Calculated properties

| Crystal | Space group | System | Theory | Result | expt. |
|---|---|---|---|---|---|
| CuIn3Sb2Te2 | P-4m2, #115 | - | PBEsol-1/2 | Eg^dir − Eg (PBEsol-1/2) 0.00 eV | - |
| CaHf3N4 | P63/mmc, #194 | - | r2SCAN | Fermi velocity (RMS average) 7.02 10⁵ m/s; ωp,a 5.02 eV; plasma frequency for light polarized along b 5.02 eV; unscreened plasma frequency along c 3.77 eV | - |
| olivine-type Cd2GeO4 | Pnma | - | HSE06 | computed band gap 2.84 eV | band gap 3.15 eV (powder, photoelectrolysis spectra) |
| Hg8In | I4/mmm, #139 | - | vdW-DF-cx | enthalpy of formation -0.01 eV atom⁻¹ | - |
| Sr2ZnSbP (10-11) | P-6m2, #187 | - | r2SCAN | surface energy σ 0.30 J m⁻² | - |
| Y5SbTe4 | I4/mmm, #139 | - | r2SCAN+rVV10 | current spin polarisation (positive for majority spin) 0.00 %; Fermi velocity (RMS average) 5.84 10⁵ m/s; min. plasma freq. over all directions 1.92 eV; resistivity × mean free path (ρλ) 21.9 10⁻¹⁶ Ω m²; ρ0λ along the optimal transport axis 16.4 10⁻¹⁶ Ω m²; product of bulk resistivity and mean free path along the least favourable axis 68.0 10⁻¹⁶ Ω m² | - |
| Sc3Al5O12 (100) | Ia-3d, #230 | - | r2SCAN | surface energy σ 1.82 J m⁻² | - |
| Cd4GeS6 | Cc, #9 | - | r2SCAN | lattice thermal conductivity along the most conductive direction at 300 K (BTE, r2SCAN) 1.41 W/mK | - |
| ordered In0.5Al0.5Sb | R3m, #160 | - | Boltzmann equation in the hybrid HSE06 | off-diagonal share of the phonon thermal conductivity at 300 K calculated with HSE06 0.20 %; HSE06 Boltzmann-transport lattice thermal conductivity anisotropy (highest/lowest direction) at 300 K 1.40; phonon thermal conductivity κph in the direction where it is lowest, from the Boltzmann equation with HSE06 at 300 K 14.76 W/mK; HSE06 average phonon linewidth-to-frequency ratio at 300 K 0.5 %; average lattice thermal conductivity at 300 K from the Boltzmann transport equation (HSE06) 18.68 W/mK | - |
| Sc3AlSi2 | Cmcm | (010) surface | r2SCAN | surface energy σ 1.12 J m⁻² | - |
| Rb2PbCl6 | Fm-3m, #225 | - | r2SCAN | enthalpy of formation -1.56 eV atom⁻¹ | formation enthalpy -1293 kJ/mol (single crystal, 298 K) |
| Ce3Sn7 | Cmmm | - | r2SCAN | density 7.56 g cm⁻³; energy relative to the most stable decomposition products -5 meV/atom; E_coh 4.10 eV atom⁻¹; N(EF) 0.58 per eV per atom | - |
| Cu2Ga2Te3Se | C2, #5 | - | r2SCAN's bands fitted to HSE06's (with spin-orbit coupling) | Eg used (HSE06+SOC) 1.12 eV | - |
| grossite (CaAl4O7) | - | temperature: 300 | HSE06 | component of the lattice thermal conductivity tensor along c at 300 K (DFT-HSE06, BTE) 11.83 W/mK | - |
| Ca3Fe2Re2O12 | P1 | - | r2SCAN+U | magnetic moment 0.00 μ_B/atom | - |
| Ba2AgScO4 | P4/mmm, #123 | - | AMSET without the carriers' screening of phonons (r2SCAN's bands fitted to HSE06's, with spin-orbit coupling) | POP share of the total electron scattering rate at 900 K (pure crystal) 98 %; AMSET n-type PF_best/PF_worst at 900 K and the optimal doping for the best axis 3.6; peak n-type thermoelectric power factor S²σ at 900 K along the most favorable axis, from AMSET 4.6 μW/(cm K²); electrical conductivity at an electron concentration of 10¹⁹ cm⁻³ and 900 K (AMSET) 2 S/cm; μe (n = 10¹⁹ cm⁻³, 900 K, AMSET) 1 cm² V⁻¹ s⁻¹ | - |